{"formula": "1T-CrTe2", "sg": "P-3m1", "xc": "rev-vdW-DF2", "formation energy from the elements [eV atom⁻¹]": -0.15}
{"formula": "MgCd2Zn3Se6", "sg": "P31m, trigonal", "xc": "PBE", "remark": "doubtful: the cell isn't fully relaxed", "formation energy from the elements [eV atom⁻¹]": -0.75}
{"formula": "SnGe2SiO8", "sg": "Pm", "xc": "PBE", "formation energy from the elements [eV atom⁻¹]": -1.77}
{"formula": "ordered Zr0.5Ti0.5Si", "sg": "Pmc21, orthorhombic", "xc": "PBE", "remark": "doubtful: it includes the strain energy of another functional's geometry", "formation energy from the elements [eV atom⁻¹]": -0.82}
{"formula": "NbWS4", "sg": "Cm, monoclinic", "xc": "PBE+D3(BJ)", "formation energy from the elements [eV atom⁻¹]": -1.06}
{"formula": "HfPtS4", "sg": "P2/m, monoclinic", "xc": "MACE-MPA-0+D3(BJ) (machine-learned potential)", "formation energy from the elements [eV atom⁻¹]": -0.97}
{"formula": "Na3YIn2S6", "sg": "C2/m, monoclinic", "xc": "PBE", "remark": "doubtful: it includes the strain energy of another functional's geometry", "formation energy from the elements [eV atom⁻¹]": -1.20}
{"formula": "NaLiTi2O4", "sg": "C2/m", "xc": "LDA", "remark": "doubtful: it includes the strain energy of another functional's geometry", "formation energy from the elements [eV atom⁻¹]": -2.96}
{"formula": "ordered Sc0.8Al0.2N", "sg": "I4/mmm, tetragonal", "xc": "PBE", "formation energy from the elements [eV atom⁻¹]": -1.70}
{"formula": "PtPdSe2S2", "sg": "P21/c", "xc": "PBE", "remark": "doubtful: it includes the strain energy of another functional's geometry", "formation energy from the elements [eV atom⁻¹]": -0.26}
{"formula": "La2Pt3AuSn3Si", "sg": "P1, triclinic", "xc": "PBEsol", "formation energy from the elements [eV atom⁻¹]": -0.81}
{"formula": "RuTe2", "sg": "Pa-3, cubic", "xc": "PBEsol", "remark": "doubtful: it includes the strain energy of another functional's geometry", "formation energy from the elements [eV atom⁻¹]": -0.36, "observed": "formation enthalpy -121.1 kJ/mol (powder, 298.15 K, Knudsen effusion mass spectrometry at 860-1030 K)"}
{"formula": "C54-TiSi2", "xc": "LDA", "formation energy from the elements [eV atom⁻¹]": -0.62, "observed": "formation enthalpy -42.9 kcal/mol (298 K)"}
{"formula": "IrNi2Cu", "sg": "Pmmm", "xc": "PET-OMat-S (machine-learned potential)", "formation energy from the elements [eV atom⁻¹]": 0.04}
{"formula": "Ni5Te8", "sg": "P-3m1", "xc": "PBE", "formation energy from the elements [eV atom⁻¹]": -0.22}
{"formula": "CdZn2S2Se", "sg": "Imm2, orthorhombic", "xc": "SevenNet-0 (machine-learned potential)", "formation energy from the elements [eV atom⁻¹]": -0.72}